Computed values

Q: What does PBE+D3(BJ) give for γ-GaSe (space group R3m) (+0.8% (0001) biaxial strain)?
A: The lattice parameter a is 3.810 Å, the lattice constant c is 23.67 Å, the ρ is 4.979 g/cm³, the mean nearest-neighbour distance is 2.471 Å, the minimum distance from Se to its nearest neighbors is 2.490 Å and the first-shell Se bond distance (max.) is 2.491 Å.
In experiments on unstrained GaSe (3-layer polytype, R3m), a = 3.755, c = 23.92 Å. In experiments on unstrained GaSe (hexagonal), the density is 5.03 g/cm³ (300 K).

Task: estimate the GGA-PBEsol result for monoclinic Cs₆ZnSnS₆ (space group Cm) (+1.2% (100) biaxial strain).
Answer: lattice parameter a 9.077 Å, b 13.84 Å, lattice constant c 8.274 Å, ρ 3.873 g/cm³, mean nearest-neighbour distance 2.782 Å and minimum distance from Sn to its nearest neighbors 2.390 Å

Q: What does GGA-PBEsol give for orthorhombic Co₃Cu₃Sn₂ (space group Amm2) (-4.5% (001) biaxial strain)?
A: The lattice parameter a is 4.035 Å, the b is 5.099 Å, the lattice constant c is 9.725 Å, the ρ is 10.04 g/cm³, the mean nearest-neighbour distance is 2.488 Å and the minimum distance from Sn to its nearest neighbors is 2.552 Å.

Q: What does r²SCAN give for rhombohedral LiBiTi₂O₆ (space group R3) (-1% (0001) biaxial strain)?
A: The lattice parameter a is 5.330 Å, the lattice constant c is 13.76 Å, the ρ is 6.002 g/cm³, the mean nearest-neighbour distance is 1.931 Å, the minimum distance from Bi to its nearest neighbors is 2.331 Å and the first-shell Bi bond distance (max.) is 2.379 Å.